Calculated properties

compound	symmetry	case	expt.	method	remark	result
barium yttrium tantalate (Ba<sub>2</sub>YTaO<sub>6</sub>)	No. 225	under an applied pressure of 2.5 GPa	Ba2YTaO6 (Fm-3m) at ambient pressure: a = 8.423 Å (powder, X-ray diffraction)	DFT-r2SCAN	-	lattice parameter a 8.414 angstrom; ρ<sub>calc</sub> 7.143 g/cm3; average nearest-neighbour interatomic distance 2.208 angstrom; average distance from the Ta site to its 6 nearest neighbors 1.986 angstrom
CaMgB8	Pmn21	-	-	PET-OMat-S (machine-learned potential)	without LO-TO splitting	highest-frequency Γ mode without LO–TO splitting 1091 1/cm
YAgGe	No. 189	-1% uniaxial deformation along [11-20]	-	DFT-r2SCAN	-	average transverse strain 0.257 %
BaAg<sub>2</sub>TiSe<sub>4</sub>	No. 23	-	-	DFT-PBE	doubtful: the gap is so narrow that the bands may be crossed or inverted	theoretical VBM–CBM gap 0.1 eV
NiI2	-	sheet	-	PW91+U	-	net magnetization 0.7 μB per atom
orthorhombic tantalum(V) nitride	-	-1.2% biaxial strain parallel to (001)	-	DFT (LDA)	-	effective mass of electrons 0.36 m_0
Hf<sub>2</sub>Ti<sub>3</sub>N<sub>5</sub>	No. 139	+3.6% uniaxial deformation along [001]	-	PET-OMat-S (machine-learned potential)	-	volume 11 Å^3/atom
PtPdF<sub>8</sub>	No. 5	+0.5% uniaxial deformation along [100]	-	HSE06@PBE	-	theoretical direct gap E<sub>g</sub>,dir 2.432 eV
LaCuS2	P21/c	-	-	DFT-PBEsol	-	theoretical direct gap E<sub>g</sub>,dir 1.194 eV
W2NiCuAl4	P4/mmm	-0.8% biaxial strain in the (001) plane	-	WC	-	density of states within about 0.2 eV of the Fermi energy 0.899 states/eV per atom
3C-gallium phosphide	-	-	static permittivity 11.1 (zincblende, 298 K)	DFT-PBE	-	ε<sub>s</sub> 13
InGa3Al2P2As4	P1	+2% uniaxial strain along [100]	-	DFT-PBE	-	effective mass of electrons 0.07 m_0
ScB<sub>4</sub>N<sub>5</sub>	No. 160	at the lattice parameters of AlB<sub>4</sub>N<sub>5</sub>	-	DFT-PBE	doubtful	effective mass of electrons 3.10 m_0
diamond-cubic germanium	No. 227	-	volume 22.64 Å³/atom (298 K, diffraction)	DFT-PBE	-	volume 24 Å^3/atom
SrSnBr<sub>4</sub>	No. 129	-	-	rVV10	-	volume 32 Å^3/atom
V<sub>2</sub>Ir<sub>3</sub>Cu<sub>3</sub>	No. 115	under an applied pressure of 10 GPa	-	WC	-	density of states within about 0.2 eV of the Fermi energy 0.965 states/eV per atom
NbTi<sub>3</sub>O<sub>8</sub>	No. 21	+0.5% biaxial strain parallel to (001)	-	DFT-PBE	doubtful	density of states within about 0.4 eV of the Fermi energy 0.351 states/eV per atom; spin polarisation near the Fermi level 24.30 %
Mg<sub>2</sub>Ni<sub>9</sub>O<sub>13</sub>	No. 12	-	-	PBE+U	-	volume 10 Å^3/atom
NaFeSn<sub>2</sub>O<sub>6</sub>	No. 15	-0.8% biaxial strain parallel to (001)	-	optB88-vdW	not the ground state	largest local magnetic moment (spin contribution) 4.023 μ_B
Hf<sub>7</sub>CN<sub>6</sub>	No. 166	-	-	SCAN	doubtful: it includes the strain energy of another functional's geometry	E<sub>f</sub> -1.9 eV/atom
rhombohedral bismuth ferrite	-	+2.4% biaxial strain parallel to (0001), zero out-of-plane strain	BiFeO3 (perovskite): saturation moment per atom 0.01 μB (in a saturating field, 5 K, weak ferromagnetism of canted antiferromagnet, epitaxial film, SQUID magnetometry)	DFT-PBEsol	-	net magnetization 0.0 μB per atom
Co3Ni2Si10	R-3m	-1% uniaxial strain along [1-100]	-	PET-OMat-S (machine-learned potential)	-	volume 13 Å^3/atom
h-MgO	P63/mmc	started as P63/mmc	MgO (Fm-3m): formation enthalpy -601.7 kJ/mol (298.15 K, coarse-grained)	SevenNet-l3i5 (machine-learned potential)	-	E<sub>f</sub> -2.7 eV/atom
tantalum pentoxide (Ta<sub>2</sub>O<sub>5</sub>)	No. 65	-	Ta2O5 (Pmmm): volume 12.73 Å³/atom (diffraction)	DFT-PBEsol	-	volume 14 Å^3/atom
InGa<sub>5</sub>P<sub>3</sub>As<sub>3</sub>	No. 8	-2.25% biaxial strain parallel to (001)	-	DFT-PBEsol	-	effective mass of electrons 0.11 m_0
Mg<sub>3</sub>Al<sub>2</sub>N<sub>4</sub>	No. 15	-	-	r2SCAN0	-	theoretical direct gap E<sub>g</sub>,dir 5.267 eV
Au<sub>5</sub>Zn	No. 155	-	-	DFT-PBEsol	-	ρ<sub>calc</sub> 17.58 g/cm3; average nearest-neighbour interatomic distance 2.849 angstrom; lattice parameter a 4.946 angstrom; c-axis lattice parameter 14.05 angstrom; average distance from the Zn site to its 12 nearest neighbors 2.858 angstrom
TiSTe	-	sheet	-	DFT-PBE	-	density of states within about 0.2 eV of the Fermi energy 0.296 states/eV per atom
calcium hafnium sulfide (CaHfS<sub>3</sub>)	No. 156	-	-	DFT-r2SCAN	-	E<sub>f</sub> -1.8 eV/atom
GePt3S4	Pmmm	on the lattice of SnPt3S4	-	DFT (LDA)	-	density of states within about 0.2 eV of the Fermi energy 0.280 states/eV per atom
SnSi<sub>5</sub>	No. 11	-2% biaxial strain parallel to (001)	-	GFN1-xTB (tight binding)	-	strain-induced change in total energy 8.691 meV per atom; avg. in-plane stress (+ = tension) -2.950 GPa
Co2ZnAs	Fm-3m	-	-	DFT-PBEsol	-	volume 12 Å^3/atom